Calculated properties

[DFT-r2SCAN] yttrium(III) selenide (Y2Se3) (R-3m), free-standing 2D crystal, 2-layer slab: calculated smallest direct gap = 2.720 eV
[DFT (LDA)] ordered WS1.5Se0.5 (Pmm2), substitutional Re impurity at the W site (site 3 of 4), substituted fraction x = 1/8 (remark: doubtful: it includes the strain energy of another functional's geometry): substitution energy = 1.84 eV
[TPSS] alpha-titanium (P63/mmc): density of states within about 0.4 eV of the Fermi level = 1.234 states/eV per atom
[DFT-PBEsol] HfZr5N6 (P-6m2): density of states within about 0.4 eV of the Fermi level = 0.267 states/eV per atom
[DFT-r2SCAN] rhombohedral bismuth ferrite, neutral vacant Fe site, 30-atom host supercell: mean outward shift of the defect site's first shell of neighbours = 0.188 Å, largest shift of a host atom = 0.261 Å
[DFT-PBEsol] AgInSn (P3m1): elastic Debye temperature = 164.8 K
[HSE06@PBE] germanium diiodide (GeI2) (R-3m): calculated band gap = 2.60 eV [experimental value: GeI2 (P-3m1): band gap = 2.59 eV (optical measurement)]
[PET-OMAD-S (machine-learned potential)] YSc2In2N5 (Immm): shear modulus (Hill average) = 100.9 GPa, Young's modulus (Hill average) = 254.9 GPa